Compound; Symmetry; System; expt.; Theory; Remark; E_vac − E_CBM [eV]
γ-GaSe; R3m; sheet, 2 layers; GaSe (phase not stated): electron affinity = 3.35 eV; HSE06@PBE; -; 3.5
ScCdInO4(11-20) surface; R3m; 6.8 Å thin film; -; LDA; -; 4.3
Ga2PSb(11-20) surface; R3m; 8.3 Å thin film; -; r2SCAN+D3(BJ)-ATM; -; 3.9
Li2AuAlAs2(11-20) surface; R3m; 6.4 Å thin film; -; RPBE; -; 4.0
Ga2AlP2Sb(11-20) surface; P3m1; 6.1 Å thin film; -; HSE03; -; 4.7
GaAlAsP(010) surface; Cm; 11.8 Å thin film; -; r²SCAN; -; 4.2
ilmenite-type LiTaO3; R-3; (0001) surface, 9.7 Å film; -; GGA-PBEsol; -; 2.3
SnSe; -; 2D form; -; HSE06@PBE; -; 3.2
HgTe; F-43m; (110) surface, 14.1 Å film; HgTe (F-43m): electron affinity = 5.5 eV; LAK; -; 4.6
MgSnO3; -; (0001) film, about 10 Å thick, with Zn for the outermost Mg; -; revPBE+D3; -; 4.2
β-HgS(110) surface; F-43m; 6.3 Å thin film; -; GGA-PBEsol; -; 4.7
AlSb; -; (110)-cut slab, approximately 9 Å thick, with P on the outermost Sb sites; -; r²SCAN; -; 4.3
wurtzite AlP(10-10) surface; -; 13.4 Å thin film; -; GGA-PBEsol; -; 4.1
chalcopyrite MgSiN2(110) surface; -; 6.5 Å thin film; -; HSE06@PBE; -; 2.6
TiSiO4(100) surface; Cmmm; 6.3 Å thin film; -; GGA-PBEsol; -; 4.7
wurtzite CdS; P63mc; (11-20) surface, 6.3 Å film; CdS (P63mc): electron affinity = 4.5 eV (approximate value); LDA; -; 4.1
AlGa2P3(100) surface; Cmc21; 11.6 Å thin film; -; PBE0@PBE; -; 3.3
SnSiO4(010) surface; Cmmm; 12.9 Å thin film; -; GGA-PBE; -; 5.7
GaAlNP(11-20) surface; P3m1; 5.2 Å thin film; -; HSE; -; 3.7
HfO2(001) surface; Pbca; 15.3 Å thin film; HfO2 (phase not stated): electron affinity = 2.5 eV; rSCAN; -; 3.5
beta-GaN(110) surface; -; 11.1 Å thin film; GaN (P63mc): electron affinity = 4.1 eV; GGA-PBEsol; -; 4.3
B4 MgO(11-20) surface; -; 5.0 Å thin film; MgO (Fm-3m): electron affinity = 1.2 eV; HSE; -; 2.2
ZnHgSSe(11-20) surface; P3m1; 8.3 Å thin film; -; GGA-PBE; -; 4.5
InGaSe2; Cm; 2D form, thickness 1 layer; -; PBE+D3(BJ); -; 4.1
2H-WTe2; P63/mmc; 2D form, layer count 2; -; GGA-PBE; -; 3.6
GeSi5(11-20) surface; P3m1; 5.9 Å thick hydrogen-passivated film; -; GGA-PBE; -; 3.3
orthorhombic GeS; -; 2D form, thickness 1 layer; GeS (Pnma): electron affinity = 4.11 eV (photoemission ionisation energy minus band gap); GGA-PBEsol; -; 3.4
In4GaP4As(010) surface; Cm; 4.1 Å thin film; -; HSE06@PBE; -; 3.5
InBP2(11-20) surface; R3m; 5.4 Å thin film; -; GGA-PBE; -; 3.9
YSeH(11-20) surface; P-6m2; 5.7 Å thin film; -; PW91; -; 3.2
wurtzite CdTe(10-10) surface; P63mc; 11.9 Å thin film; CdTe (zinc blende, F-43m): electron affinity = 4.28 eV (300 K); GGA-PBEsol; -; 4.0
Mo2Te3S; Cm; 2D form, thickness 1 layer; -; r2SCAN+rVV10; doubtful; 4.3